Calculated properties

Within HSE06 hybrid DFT, Hg8Cd3OsTe8S4 (space group Cm) is found to have a calculated energy gap of 0.00 eV.

Experiment gives Cd0.2Zn0.8Se (alloy, zincblende, F-43m) a band gap of 2.37 eV (film, 300 K, spectroscopic ellipsometry). Within r2SCAN+rVV10, CdZn4Se5 (space group I-4m2) is found to have a calculated energy gap of 1.57 eV.

Within r2SCAN meta-GGA, tetragonal Zn₃Pd₁₃ (space group I4/mmm) is found to have a calculated energy gap of 0.00 eV.

rhombohedral PbGe₂I₆ (space group R-3m) was studied in G0W0 with spin-orbit coupling, where its calculated energy gap equals 2.69 eV.

tetragonal Ca₂₇SeO₅₃ (space group I4mm) (start: r²SCAN) was studied in GW (G₀W₀@r2SCAN), where its calculated energy gap equals 4.87 eV.

Within HSE06 hybrid DFT, cubic ZnMg₃Te₄ (space group P-43m) is found to have a calculated energy gap of 2.76 eV.

BaGa2As2 (space group P21/c) was studied in G0W0 with spin-orbit coupling, where its calculated energy gap equals 1.81 eV.

tetragonal Ga₃K₂ (space group I4/mmm) was studied in HSE06 hybrid DFT, where its calculated energy gap equals 0.73 eV.